Calculated properties

Formula & Symmetry & Case & Theory & Computed band gap [eV] & experiment \\
\hline
In3Al2N2As3 & R3m & - & HSE06 & 0.00 & - \\
zinc diphosphide & R3m & +1% biaxial strain in the (11-20) plane & BEEF-vdW & 0.00 & unstrained ZnP2 (P41212): band gap = 2.21 eV (optical spectra) \\
Ni5Rh3 & Cmmm & - & r²SCAN & 0.00 & - \\
Ni4Pd3 & Imm2 & spins ferromagnetic & HSE06 & 0.00 & - \\
Sc4Ag2HgAl & R-3m & - & WC & 0.00 & - \\
Ga3InAs3Sb & P3m1 & - & BEEF-vdW & 0.00 & - \\
K2Fr4ICl5 & P-3m1 & at 2 GPa & r²SCAN & 3.86 & - \\
CaAg2S2 & I41/amd & - & HSE06 & 2.74 & - \\
InSc2N & R-3m & +1% uniaxial strain along [0001] & MN15-L & 0.00 & - \\
3R-MoS2 & R3m & +2.25% shear strain between [11-20] and [0001] & HSE06+D3 & 1.58 & - \\
NbK3O2SeS & Cmc2_1 & - & PBEsol & 2.94 & - \\
C5FeSe5 & C2/c & -1% biaxial strain in the (100) plane & HSE06 & 2.25 & - \\
Ca4AsSe2Cl & I4/mmm & - & PBEsol & 1.31 & - \\
diphosphorus trisulfide & Pnma & - & CAM-B3LYP & 3.80 & - \\
Al5GaP6 & P31m & +1% uniaxial strain along [11-20] & GW (G0W0 from PBE) & 2.46 & - \\
In2B2NAs3 & Amm2 & - & rSCAN & 0.00 & - \\
InLu3C & Pm-3m & +0.8% biaxial strain in the (110) plane & BLYP & 0.00 & - \\
Ga2AgPd & P4/mmm & - & HSE06 & 0.00 & - \\
AgK2Cl & Cmcm & +2.25% shear strain between [001] and [100] & LDA & 0.00 & - \\
Ga2Co2Ca & I4/mmm & - & PBEsol & 0.00 & - \\
Pt3S2Te2Se2 & - & sheet, +1% biaxial strain in its plane & PBE0@PBE & 1.96 & - \\
Ge5Se3Te2 & C2/m & at 1.5 GPa & HSE06 & 0.40 & - \\
TiTe & P-6m2 & - & HSE06 & 0.00 & - \\
LaSrF5 & P4/mmm & - & DSH & 10.41 & - \\
Hf2Ru2C3 & C2/m & +2.25% uniaxial strain along [001] & PBEsol & 0.00 & - \\
IrCoV2Si2 & P-4m2 & - & B1WC & 1.12 & - \\
Fe5Co5PtNi & Imm2 & +1% biaxial strain in the (001) plane & GAM & 0.00 & - \\
carbon diselenide & Pnma & - & HSE06+D3 & 3.24 & - \\
SnSrS2 & Amm2 & - & HSE06 & 0.53 & - \\
C8H6O2 & P2_1/c & - & SCC-DFTB+LJ (tight binding) & 3.47 & - \\
B2 NiMn & Pm-3m & -1% uniaxial strain along [001] & HSE06 & 0.00 & unstrained NiMn (L1_0, P4/mmm): band gap = 0 eV (a metal, no gap) \\
MoCl6 & P-31m & at 1 GPa & RS-DDH & 1.99 & - \\